Cu2SiSe3 [Imm2] was studied in r2SCAN, where its net magnetic moment μ equals 0.00 Bohr magnetons per atom.

Within HSE06, SrMgHF3 [Cmc21, #36] is found to have a computed smallest valence-to-conduction band separation at the same k-point of 7.08 eV, a density ρ of 3.55 g cm⁻³ and an energy above the convex hull of competing phases of 34 meV per atom.

ThAgSnH [P3m1, #156] was studied in r2SCAN+rVV10, where its net magnetic moment μ equals 0.00 Bohr magnetons per atom.

Within r2SCAN+rVV10, Ba2PBr [R-3m, #166] is found to have a dn_avg/dP of 30.17 10⁻³ per GPa, a largest stress-optical coefficient of 15.1 per TPa, a max. AOFM for longitudinal acoustic waves of 48.79 10⁻¹⁵ s³/kg and a highest value of the Brillouin figure n⁷p²/(ρv) of 872.2 10⁻⁹ m² s/kg.

Within r2SCAN, NaBaRhH6 [F-43m, #216] is found to have a density ρ of 3.80 g cm⁻³, an energy above the convex hull of competing phases of -25 meV per atom and an E_coh of 3.07 eV atom⁻¹.

Measurements on RbB3O5 (P212121) find a volume of 12.75 Å³/atom (diffraction). Within r2SCAN, RbB3O5 [P41, #76] is found to have an atomic volume of 14.3 Å³ per atom.

AuNbO2Br4 [I4/m, #87] was studied in r2SCAN+rVV10, where its density ρ equals 5.49 g cm⁻³, its energy above the convex hull of competing phases equals 406 meV per atom, its E_coh equals 3.64 eV atom⁻¹ and its total DOS at the Fermi energy equals 0.26 per eV per atom.

BeICl [C2/c, #15] was studied in rev-vdW-DF2, where its density ρ equals 3.28 g cm⁻³.

Na2MgSiS4 [I-4, #82] was studied in HSE06, where its computed smallest valence-to-conduction band separation at the same k-point equals 4.69 eV.

Ni2PdGa2 [P3m1, #156] was studied in PBE, where its atomic volume equals 14.4 Å³ per atom.

Measurements on Nb2O5 (H, P2/m) find a highest zone-centre phonon of 995 cm⁻¹ (298 K). Within PBEsol, Nb2O5 [Cm] (remark: without LO-TO splitting) is found to have a top zone-centre optical mode of 992 cm⁻¹.

MgPtO3 [R3c, #161] was studied in r2SCAN (remark: without LO-TO splitting), where its top zone-centre optical mode equals 644 cm⁻¹.

Experimentally, AgInS2 (chalcopyrite, I-42d) has a band gap of 1.9 eV (direct, at unspecified low temperature, electroreflectance). AgInS2 [R-3m, #166] was studied in HSE06, where its computed smallest valence-to-conduction band separation at the same k-point equals 0.91 eV.

Within r2SCAN+rVV10, KZn2As2 [P-3m1, #164] is found to have a density ρ of 4.62 g cm⁻³, an energy above the convex hull of competing phases of 57 meV per atom, an E_coh of 2.48 eV atom⁻¹ and a total DOS at the Fermi energy of 0.46 per eV per atom.

Within r2SCAN+rVV10, TlNi2Se3 [R-3m, #166] is found to have a net magnetic moment μ of 0.00 Bohr magnetons per atom.

Within r2SCAN, Hf2Zr3Ir3N [P63/mcm] is found to have a density ρ of 13.26 g cm⁻³, an energy above the convex hull of competing phases of 45 meV per atom, an E_coh of 7.36 eV atom⁻¹ and a total DOS at the Fermi energy of 0.79 per eV per atom.

Within PBEsol, for the best-conducting or the mean polarisation, Sc2Zr3S7 [C2/m] (wavelength: 633, thickness: 200) (remark: above a zero of ε1 at 1.69 eV that is too damped to count) is found to have a lowest plasmon energy (best-conducting or mean polarization) of 19.51 eV.

Measurements on CsSnCl3 (Pm-3m) find a band gap of 2.83 eV (cubic perovskite, powder, 300 K, UV-visible diffuse reflectance). Within r2SCAN+rVV10, cubic CsSnCl3 [Pm-3m] is found to have a computed energy band gap of 0.81 eV.

LiBeSi [P4/nmm, #129] was studied in r2SCAN, where its net magnetic moment μ equals 0.00 Bohr magnetons per atom.

Within r2SCAN, CaLaH5 [R-3m, #166] is found to have a net magnetic moment μ of 0.00 Bohr magnetons per atom.

PtGeS [Pmn21, #31] was studied in r2SCAN, where its density ρ equals 9.41 g cm⁻³, its energy above the convex hull of competing phases equals 25 meV per atom and its E_coh equals 4.82 eV atom⁻¹.

AlTiTaO6 [P-421m] was studied in r2SCAN, where its net magnetic moment μ equals 0.00 Bohr magnetons per atom.

NaAgPo6 [Pm-3m] was studied in r2SCAN+rVV10, where its formation energy per atom equals -0.14 eV atom⁻¹.

BeZrO3 [R-3c, #167] was studied in r2SCAN, where its formation energy per atom equals -3.29 eV atom⁻¹.

Within r2SCAN, Y2MgRh [Fm-3m] is found to have an atomic volume of 22.8 Å³ per atom.

ZnBe2N2 [P-3m1, #164] was studied in r2SCAN, where its CV per unit volume at 298 K (r²SCAN, harmonic) equals 3.37 MJ/(m³·K).

Ag2Hg7P8Br6 [C2/m, #12] was studied in r2SCAN, where its largest principal effective mass of holes equals 1.55 m0, its splitting between the top two valence bands at the VBM equals 0.97 eV, its smallest vertical gap to the next band up among states near the conduction band edge equals 0.68 eV, its smallest energy separation to the next band among states near the valence band maximum equals 0.46 eV, its absolute CBM offset between spin channels equals 0.00 eV and its energy separation between the VBM and the opposite-spin valence band edge equals 0.00 eV.

Within HSE06, Bi2Po3 [P-3m1, #164] is found to have a computed smallest valence-to-conduction band separation at the same k-point of 0.22 eV.

Ce2ON2 [P-3m1, #164] was studied in r2SCAN, where its mean κ_lat at 300 K with no phonon–isotope scattering (r2SCAN phonon BTE) equals 4.64 W/mK and its Γ_4ph/Γ_total of heat-carrying phonons at 300 K (r2SCAN, BTE) equals 17 %.

Within r2SCAN+rVV10, NaSiBO4 [R3c, #161] is found to have a density ρ of 2.25 g cm⁻³, an energy above the convex hull of competing phases of 101 meV per atom and an E_coh of 6.04 eV atom⁻¹.

Within B3LYP, WRu2B5 [P-6m2, #187] is found to have a density ρ of 9.56 g cm⁻³.

Within r2SCAN, Ca2Pt7AlP3 [I-4m2, #119] is found to have a net magnetic moment μ of 0.00 Bohr magnetons per atom.